First-principles data

DFT (PBEsol) gives Pb₄MgSe₃Te₂ in R3̄m, #166 a cell volume per atom of 28.7 Å³/atom.
rev-vdW-DF2 gives the tin sulfide SnS₂ in R3̄m, #166 (-2.4% uniaxial deformation along [11̄00]) a computed band gap E_g of 0.71 eV. Experiment gives unstrained SnS2 (P-3m1) a band gap of 2.28 eV (single crystal, 300 K, indirect, XPS and IPES).
hybrid DFT (HSE06) predicts that the lead tin telluride Pb₅Sn₂Te₇ in Immm, #71 has a computed direct band gap of 0.800 eV.
vdW-DF3-opt1 predicts that Mo₃Pt₅ intermetallic in P4/mmm, #123 has an E_f of -0.34 eV atom⁻¹.
HSE06@PBE predicts that W₄Se₅Te₃ in Cm, #8 (+2.4% uniaxial deformation along [010]) has a computed direct band gap of 1.443 eV.
rev-vdW-DF2 gives HfGeTe₄ in Cmc2₁, #36 (at 1.5 GPa) (remark: doubtful: the gap is so narrow that the bands may be crossed or inverted) a computed direct band gap of 0.148 eV.
rVV10 predicts that CSe₂ in P3̄m1, #164 has a density of states within about 0.4 eV of the Fermi energy of 0.623 states/eV per atom and a total-energy difference E − E_P42/mnm of 710.7 meV per atom.
PBEsol+DMFT predicts that Fe₃Co intermetallic in P2/m, #10 has a computed band gap E_g of 0.00 eV.
DFT (PBEsol) predicts that Ni₂CuSn intermetallic in Fm3̄m, #225 (-2% (111) biaxial strain) has a cell volume per atom of 12.5 Å³/atom. When unstrained Ni2CuSn (Fm-3m) is measured, the volume is 13.05 Å³/atom (diffraction).
hybrid DFT (HSE06) gives the rubidium potassium manganese fluoride RbKMnF₆ in F4̄3m, #216 (↑↑↓↓ spin order) a computed band gap E_g of 5.72 eV.
DFT (r2SCAN) predicts that MoCrIr₆ intermetallic in P4/mmm, #123 (-1.5% uniaxial deformation along [100]) has a total magnetic moment per atom of 0.28 μ_B/atom.
DFT (PBEsol) gives the barium titanium molybdenum oxide Ba₂TiMoO₆ in Fm3̄m, #225 a computed band gap E_g of 0.00 eV.
DFT (PBEsol) gives Ga₂Al₂NP₃ in Cm, #8 (remark: without LO-TO splitting) a top zone-centre optical mode of 573 cm^-1.
hybrid DFT (HSE06) predicts that PbMg2Se3 in P21/m has a computed direct band gap of 2.206 eV.
hybrid DFT (HSE06) gives Nb₆Mo₅Ni intermetallic in Immm, #71 a density of states within about 0.4 eV of the Fermi energy of 0.528 states/eV per atom.
N12 gives Al₄As₃Sb in R3m, #160 (+2% uniaxial deformation along [0001]) a hole eff. mass (directional harmonic avg.) of 0.252 mₑ, a strain energy E_s of 3.247 meV per atom and a uniaxial tensile stress (negative in compression) of 2.410 GPa.
OFR2 predicts that full-Heusler ZrCo₂Ga has an E_f of -0.47 eV atom⁻¹.
rSCAN predicts that the beryllium mercury cadmium sulfide BeHgCdS₃ in Imm2, #44 has an electron effective mass of 0.18 mₑ.
PET-OMAD-S (machine-learned potential) predicts that the indium gallium sulfide InGaS₃ in P6₁, #169 (at 3 GPa) has a cell volume per atom of 21.4 Å³/atom.
DFT (r2SCAN) predicts that LiCd2InSe4 in I-42m (+1.5% biaxial strain in the (001) plane) has a cell volume per atom of 27.9 Å³/atom.
DFT (r2SCAN) predicts that NbAu6Ag in C2/m (-1.2% uniaxial strain along [001]) has a density of states within about 0.2 eV of the Fermi energy of 0.425 states/eV per atom, a strain energy E_s of 0.556 meV per atom and a uniaxial tensile stress (negative in compression) of -0.801 GPa.
r2SCAN-L gives Zn2InBi2 in I4/mmm a cell volume per atom of 27.2 Å³/atom.
DFT (PBEsol) predicts that Fe8Co4SnGe3 in P-43m has a cell volume per atom of 11.6 Å³/atom.
hybrid DFT (HSE06) predicts that Zr₂RhCu₃Al₂ intermetallic in P3m1, #156 has a density of states within about 0.2 eV of the Fermi energy of 0.476 states/eV per atom.